compound, space group, system, method, remark, highest Γ-point phonon frequency [cm^-1], experimental value
ordered Ga0.625Al0.375P, No. 156, -, DFT (r2SCAN), without LO-TO splitting, 478, -
kesterite Cu2ZnGeS4, No. 82, -, PET-OMat-S (machine-learned potential), without LO-TO splitting, 346, -
Mn2Ge, P63/mmc, -1% biaxial strain in the (0001) plane, DFT (r2SCAN), without LO-TO splitting, 290, -
rutile (TiO2), -, -, DFT (PBEsol), without LO-TO splitting, 795, "highest zone-centre phonon = 826 cm⁻¹ (rutile, B2g, highest Raman-active mode)"
trigonal BaSi2, P-3m1, -, DFT (r2SCAN), without LO-TO splitting, 402, "BaSi2 (orthorhombic, Pnma): highest zone-centre phonon = 486 cm⁻¹ (film, Raman microscopy)"
HgMg3Te4, Amm2, -, hybrid DFT (HSE06), without LO-TO splitting, 278, -
Li2H4O2BrI, Pmm2, "+1% uniaxial strain along [001], other dimensions held", r²SCAN+D3(BJ), without LO-TO splitting, 3594, -
CaCdC4N4S4, C2, -, DFT (PBEsol), without LO-TO splitting, 2016, -